Calculated properties

crystal; space group; case; method; remark; result; measured
monoclinic Ti47AgIn16; Cm; -; r2SCAN; -; E_form -0.18 eV/atom; -
monoclinic In2Ge2O7; -; -; HSE06; -; computed energy gap 3.89 eV; band gap 4.43 eV
Ga2Se3; P61; -; DD-RSH-CAM with spin-orbit coupling; -; computed excess of the smallest direct bandgap over the fundamental bandgap at the DD-RSH-CAM level 0.00 eV; -
tetragonal TiPt12In3(114); P4/mmm; -; r2SCAN; -; γ_surf 1.63 J/m2; -
pyrochlore Hg2Ni2OF6(110); -; -; r2SCAN+rVV10; "from the mean of two faces 0.3 eV apart; about 0.7 eV more on a face of like energy"; "electron affinity Eea calculated with a semilocal XC functional 5.56 eV; depth of the valence band maximum below the vacuum level in semilocal DFT 5.95 eV"; -
h-BN; P63/mmc; Si on N's site; the study of a defect (r2SCAN+rVV10, along one configuration coordinate); -; "full width at half maximum of the defect emission at room temperature 0.57 eV; defect Huang-Rhys factor S 5.6"; -
Na3CdRh8O16; Pm; -; r2SCAN; -; "density 7.07 g cm⁻³; energy above the convex hull of competing phases 13 meV per atom; E_coh 4.49 eV/atom; total density of states (TDOS) at EF 0.32 per eV per atom"; -
monoclinic Pd5B; P21/c; -; PBEsol; -; bulk modulus B0 193 GPa; -
rhombohedral Mn3TeO6; R-3; -; r2SCAN; -; E_form -1.68 eV/atom; -
monoclinic YSb3Se6; P21/m; -; r2SCAN; -; "modulus of elasticity in shear 13 GPa; Young's modulus 33 GPa"; -
CuTaS3; Pnma; -; r2SCAN+rVV10; -; bulk modulus B0 55 GPa; -
monoclinic SrPt2As2(10-1); P21/c; -; r2SCAN; -; work function Φ 4.11 eV; -
monoclinic ScHf5N5; C2/m; dilute Zn solute; r2SCAN; -; "solution energy of Zn 2.54 eV; enthalpy of solution of Zn at saturation 2.87 eV; change in crystal volume on incorporating a single zinc impurity -2.5 Å³"; -
monoclinic Pb2Ti3O8; C2/m; -; r2SCAN+U; -; "modulus of elasticity in shear 38 GPa; Young's modulus 98 GPa"; -
rhombohedral Al2CO; R-3m; interstitial Fe (Fe_i); the study of a defect (r2SCAN, against HSE06's band edges); -; "mid-gap defect formation energy in the most favourable chemical-potential limit 4.69 eV; interstitial E_f at EF = Eg/2 (elemental chemical potential) 4.54 eV"; -
rhombohedral Ni8GaSn8O3(BO3)15; R3; -; r2SCAN+U; the magnetic order is undecided; magnetic moment 0.00 μ_B/atom; -
triclinic In2TeSe4; P1; treated as non-magnetic; r2SCAN; -; "density 5.04 g cm⁻³; E_coh 2.88 eV/atom"; -
Ca3GaAs3; Pnma; interstitial H; r2SCAN+rVV10, against HSE06's band edges; -; "donor level below the CBM 0.45 eV; acceptor energy level EA measured from the top of the valence band 0.56 eV; depth of the defect's deepest level from the nearer band edge 0.45 eV; formation energy of interstitial H⁺ with the Fermi level at the valence band maximum 0.82 eV"; -
RaB2O4; Pbcn; -; r2SCAN; -; E_form -2.83 eV/atom; -
trigonal CoAs2O6; P-31m; -; r2SCAN+U+rVV10; -; "maximum atomic magnetic moment μ_max 2.67 μB; spontaneous magnetization 0.00 T; lowest energy among non-FM spin configurations, referenced to FM -7 meV per magnetic atom"; ordered moment 2.66 μB (for Co, low-temperature neutron powder diffraction)
cubic RhSbSe; P213; -; r2SCAN+rVV10; -; bulk modulus B0 128 GPa; -
L21 Ni2TiIn; -; -; r2SCAN; -; "density 8.33 g cm⁻³; energy above the convex hull of competing phases 22 meV per atom; E_coh 4.47 eV/atom; total density of states (TDOS) at EF 0.87 per eV per atom"; -
monoclinic Be2Sn2As3P; C2; Sb substitutional on Sn (SbSn); the study of a defect in HSE06 (with r2SCAN's lattice and size correction); -; "EA − E_VBM of the defect (HSE06) 1.27 eV; HSE06 depth of the defect's deepest level from the nearer band edge 0.34 eV; ionisation energy of the Sb donor (E_CBM − ED) from HSE06 0.34 eV"; -
SrInBi2; P4/nmm; (112) surface; r2SCAN+rVV10; -; γ_surf 0.44 J/m2; -